DFT (PBEsol) predicts that Ta2Mo4C3 in C2/m has a cell volume per atom of 12.7 Å³/atom.
DFT (PBEsol) gives BaSrLaRuO6 in F-43m (remark: not the ground state) a cell volume per atom of 15.2 Å³/atom.
PET-OMAD-S+D3(BJ) (machine-learned potential) predicts that NaInGeS4 in I-4, no. 82 has a cell volume per atom of 24.6 Å³/atom.
DFT (PBEsol) predicts that SrPd2In in Pmmn has a cell volume per atom of 23.2 Å³/atom.
rVV10 gives C12H10Cl2HgN2O4 in P-1, no. 2 (biaxially strained by -4.5% in the (001) plane) a cell volume per atom of 10.5 Å³/atom. Experimentally, unstrained C12H10Cl2HgN2O4 (P-1) has a volume of 11.63 Å³/atom (298 K, diffraction).
r2SCAN meta-GGA gives Nb3Co4Ge4 in Immm, no. 71 a cell volume per atom of 13.8 Å³/atom.
BLYP gives Zr2VGe6 in C222 a cell volume per atom of 18.6 Å³/atom.
r2SCAN meta-GGA predicts that YNi4Cd in F-43m, no. 216 (biaxially strained by -1% in the (001) plane) has a cell volume per atom of 14.0 Å³/atom.